Formula & Symmetry & System & Functional & Remark & Result & measured \\
\hline
C12H11Cl3CoN6 & P-1 & at 2 GPa & r2SCAN+D3(BJ) & - & atomic volume 10.4 Å3/atom & C12H11Cl3CoN6 (P-1) at ambient pressure: volume = 11.87 Å³/atom (100 K, diffraction) \\
TiNi5 & F-43m & - & RPA@r2SCAN & - & enthalpy of formation -0.19 eV per atom & - \\
KCdGeO3F & P-6m2, #187 & - & LAK & - & atomic volume 17.6 Å3/atom & - \\
Ne (neon) & Fm-3m, #225 & - & LDA (VWN) & - & calculated band gap Eg 11.58 eV & Ne (Fm-3m): band gap = 21.58 eV (at an unstated temperature, by optical transmission, on a film) \\
Ru6CoNi3 & P4mm, #99 & -3.6% biaxial strain in the (001) plane & PBEsol+DMFT & - & largest long-lived d-shell local moment in the paramagnetic state 0.446 μB; max. instantaneous d moment 1.572 μB; mass enhancement m*/m 1.411 & - \\
Cd2Zn3Se3Te2 & R3m & - & hybrid DFT (HSE06) & - & calculated band gap Eg 0.84 eV & - \\
BaCeAuTe3 & Cmcm, #63 & - & DFT-PBEsol & - & largest atomic spin magnetic moment 0.937 μB & - \\
Zn4STe3 & P-43m & - & DFT-PBEsol & doubtful & me* 0.10 mₑ & - \\
CdNiO2 & Pmmm, #47 & - & DFT-PBEsol & - & total magnetic moment per atom 0.00 μB per atom & - \\
TiRuNi2Ge2 & P4mm, #99 & - & DFT-PBEsol & - & enthalpy of formation -0.39 eV per atom & - \\
Sr2ScRuO6 & C2/m, #12 & - & DFT-PBEsol & doubtful: differences from other cells or methods may come from unequal k-meshes, smearings or other settings & largest atomic spin magnetic moment 1.392 μB & Sr2ScRuO6 (P21/c): ordered moment = 1.97 μB (for Ru, 3 K, neutron powder diffraction) \\
K2SnAs2 & Ibam & - & DFT (r2SCAN) & - & enthalpy of formation -0.54 eV per atom & - \\
Tl-2212 (Ba2CaCu2Tl2O8) & - & +0.8% uniaxial strain along [100] & PET-MAD-S 1.6 (machine-learned potential) & - & atomic volume 14.8 Å3/atom & unstrained Ba2CaCu2Tl2O8 (I4/mmm): volume = 14.52 Å³/atom (diffraction) \\
Sc2BiS & R-3m, #166 & - & hybrid DFT (HSE06) & - & enthalpy of formation -1.36 eV per atom & - \\
Ti3AuIn2 & P4/mmm & - & PBEsol+DMFT & - & largest long-lived d-shell local moment in the paramagnetic state 0.443 μB; max. instantaneous d moment 1.718 μB; mass enhancement m*/m 1.462 & - \\
pyrite platinum dinitride & - & +1.6% biaxial strain in the (001) plane & HISS & - & calculated lowest direct bandgap 3.100 eV; orientationally averaged effective hole mass (harmonic average) 0.276 mₑ & - \\
Y2Hf2Ir3 & R-3m, #166 & - & DFT (r2SCAN) & - & density of states N(E) averaged over approximately EF ± 0.2 eV 0.305 states/eV per atom & - \\
Co3Ni3Ge2Si4 & Pm, #6 & - & DFT (r2SCAN) & - & lattice parameter a 5.640 Å; lattice parameter b 3.225 Å; cell parameter along the c axis 7.733 Å; mass density 7.233 g/cm^3; nearest-neighbor distance averaged over all atoms 2.313 Å; ∠(a, c) of the conventional cell 94.79 degrees & - \\
Pd5Cu4 & I4/mmm, #139 & -1% biaxial strain in the (100) plane & DFT (r2SCAN) & - & cell parameter along the c axis 3.663 Å; mass density 10.84 g/cm^3; nearest-neighbor distance averaged over all atoms 2.620 Å; shortest Pd–neighbor distance in the first coordination shell 2.616 Å; maximum distance from Pd to its first-shell neighbors 2.850 Å; (100) out-of-plane strain 1.115 % & - \\
Ge4SSeTe2 & Cmmm, #65 & - & revTPSS & - & enthalpy of formation -0.11 eV per atom & - \\
N-diniobium pentoxide & - & +3% biaxial strain in the (100) plane & hybrid DFT (HSE06) & - & (100) out-of-plane strain -2.803 % & - \\
Ca2NiLi3Ga4 & P-4m2, #115 & - & DFT (r2SCAN) & - & density of states N(E) averaged over approximately EF ± 0.2 eV 0.519 states/eV per atom & - \\
MnPt9Au2 & P4/mmm & - & DFT-PBEsol & - & density of states N(E) averaged over approximately EF ± 0.4 eV 0.979 states/eV per atom; spin polarization near the Fermi level 8.23 %; largest atomic spin magnetic moment 3.662 μB & - \\
VAl4 & I4/m, #87 & - & hybrid DFT (HSE06) & - & density of states N(E) averaged over approximately EF ± 0.2 eV 0.366 states/eV per atom & - \\